Calculated properties

We ran DFT-PBE on hcp Ag [P63/mmc] and found that its product of resistivity and electron mean free path in the ab plane is 8.561 10⁻¹⁶ Ω m² and its product of resistivity and electron mean free path along the c direction is 9.130 10⁻¹⁶ Ω m².

We ran AM05 on CrCoAs (chromium cobalt arsenide) [P6̄2m] (remark: not the ground state) and found that its magnetic moment is 1.01 Bohr magnetons per atom.

When lanthanum yttriate (LaYO₃) [P3m1] ((0001) in-plane biaxial strain of -3.6%) is calculated with DFT-PBEsol, the E(ε) − E(0) is 34.28 meV/atom and the mean in-plane normal stress in the tension-positive convention is -10.68 GPa.

We ran DFT-HSE06 on B2 rubidium bromide and found that its computed E_gap is 5.09 eV. Measurements on RbBr (Fm-3m) find a band gap of 7.7 eV (single crystal).

We ran PW91 on Sc₅In₂N₇ (scandium indium nitride) [C2/m] (38% unlike-species pairs, C2/m ordering) and found that its computed direct band gap is 1.247 eV.

When Ti₃Ta₂Nb₂N₇ (titanium tantalum niobium nitride) [R3m] (at p = 12 GPa) is calculated with PET-OMAD-S (machine-learned potential), the volume per atom is 9.6 A^3/atom.

We ran HSEsol on a nanosheet of BiSbTe₃ and found that its E_vac − E_CBM is 4.35 eV.

We ran DFT-r2SCAN on HgSiCS [P3m1] and found that its computed direct band gap is 0.454 eV.

When CuAu-I-type Ga₂SbAs is calculated with PW91, the lowest optical phonon frequency at Γ (imaginary shown as negative) is 62.90 cm-1.

When ZrPtSi (zirconium platinum silicide) [P4₂22] (+0.5% strain applied along the [100] axis) is calculated with DFT-PBEsol, the volume per atom is 19.0 A^3/atom. As measured, unstrained ZrPtSi (Pnma) has a volume of 16.17 Å³/atom (295 K, diffraction).

We ran vdW-DF-C09 on InBSbAs [R3m] and found that its volume per atom is 21.4 A^3/atom.

We ran GFN1-xTB (tight binding) on fluorite-type cobalt disilicide [Fm3̄m] (under uniaxial strain of +3% in the [111] direction, other dimensions fixed) and found that its E(ε) − E(0) is 8.618 meV/atom and its applied uniaxial stress (σ > 0 for tension) is 6.299 GPa.

When Nb2Co12P7 [P-6] is calculated with DFT-PBE, the volume per atom is 11.4 A^3/atom.

When BiSbSeTe₂ [R3m] ((0001) plane strained biaxially by +1.5%, remaining dimensions unchanged) is calculated with PBE+D3(BJ), the E(ε) − E(0) is 4.212 meV/atom and the mean in-plane normal stress in the tension-positive convention is 1.433 GPa.

We ran DFT-r2SCAN on Mg4SnSiO8 [F-43m] and found that its formation energy from the elements is -2.77 eV per atom.

When AlB2-type zirconium boride [P6/mmm] ((0001) plane strained biaxially by -3.6%, remaining dimensions unchanged) is calculated with PET-MAD-S 1.6 (machine-learned potential), the E(ε) − E(0) is 40.64 meV/atom and the mean in-plane normal stress in the tension-positive convention is -19.67 GPa.

We ran DFT-PBE on MoGeSi [I4mm] and found that its second-order elastic constant C44 is 162.3 GPa and its average Fermi velocity is 4.236 10⁵ m/s.

When CuMgO₂ (copper magnesium oxide) [P4/mmm] is calculated with DFT-PBEsol, the computed E_gap is 0.00 eV.

When the Hf-Zr-Ni compound HfZrNi₆ [P6̄m2] (under uniaxial strain of +3% in the [112̄0] direction, other dimensions fixed) is calculated with DFT-PBE (remark: doubtful), the applied uniaxial stress (σ > 0 for tension) is 7.565 GPa.

We ran mBJ on 4H-SiC [P63mc] (started as P63mc) and found that its computed direct band gap is 4.346 eV. Experiment gives SiC (cubic, F-43m) a smallest direct gap of 6.0 eV (300 K).

When InAlO₃ (indium aluminum oxide) [R3c] (same cell size and shape as GaAlO₃) is calculated with DFT-HSE06, the computed E_gap is 4.48 eV.

When gallium(III) arsenide (GaAs) (-4.5% strain applied along the [111] axis) is calculated with GFN1-xTB (tight binding), the E(ε) − E(0) is 13.80 meV/atom and the applied uniaxial stress (σ > 0 for tension) is -4.205 GPa.

We ran PBE+U on Sr2CoAlO5 [Ima2] and found that its formation energy from the elements is -2.76 eV per atom.

We ran DFT-PBE on Zn₄GeSiO₈ [I4̄] (-1% strain applied along the [110] axis) (remark: doubtful) and found that its mh* (harmonic average over directions) is 3.235 mₑ.

We ran DFT-PBEsol on Si2GeO6 [C2] (+2.4% biaxial strain in the (001) plane) and found that its effective mass of electrons is 0.53 mₑ.

When the Ti-Mo-Al-Co compound TiMo₂AlCo₈ [P3m1] is calculated with DFT-PBEsol, the D_calc is 8.741 g/cm^3, the mean nearest-neighbour distance is 2.409 Å, the unit-cell parameter a is 4.643 Å, the length of lattice vector c is 7.511 Å and the avg. NN distance at the Mo site (16 neighbors) is 2.737 Å.

We ran SevenNet-0 (machine-learned potential) on Ag₆BSi₂ [P6̄2m] and found that its Voigt–Reuss–Hill shear modulus is 5.36 GPa, its Young's modulus (Voigt–Reuss–Hill average) is 15.68 GPa, its second-order elastic constant C11 is 70.15 GPa, its second-order elastic constant C12 is 66.89 GPa, its second-order elastic constant C13 is 59.99 GPa and its second-order elastic constant C33 is 106.0 GPa.

When the Ti-Nb-Al compound TiNbAl₆ [Cmmm] is calculated with SCAN, the density of states within about 0.2 eV of the Fermi energy is 0.301 states/eV per atom.

We ran AM05 on CdHgS₂ (cadmium mercury sulfide) [Cm] (-1% strain applied along the [100] axis) and found that its mh* (harmonic average over directions) is 0.196 mₑ, its E(ε) − E(0) is 0.371 meV/atom and its applied uniaxial stress (σ > 0 for tension) is -0.460 GPa.

We ran PET-OMat-S+D3(BJ) (machine-learned potential) on InScAlN3 [P21] and found that its Voigt–Reuss–Hill shear modulus is 62.55 GPa, its Young's modulus (Voigt–Reuss–Hill average) is 165.1 GPa, its Poisson's ratio from the Hill-averaged bulk and shear moduli is 0.320, its speed of sound (longitudinal, polycrystalline) is 7.019 km s⁻¹, its transverse elastic wave velocity in the polycrystal is 3.615 km s⁻¹ and its Debye temperature from elastic wave velocities is 509.6 K.

We ran DFT-PBE on the Pd-Ag compound Pd₃Ag [Cmmm] and found that its volume per atom is 15.8 A^3/atom.

When CdHg₂Te₃ (cadmium mercury telluride) [Imm2] ((010) in-plane biaxial strain of -3%) is calculated with Stillinger-Weber (force field), the volume per atom is 32.7 A^3/atom.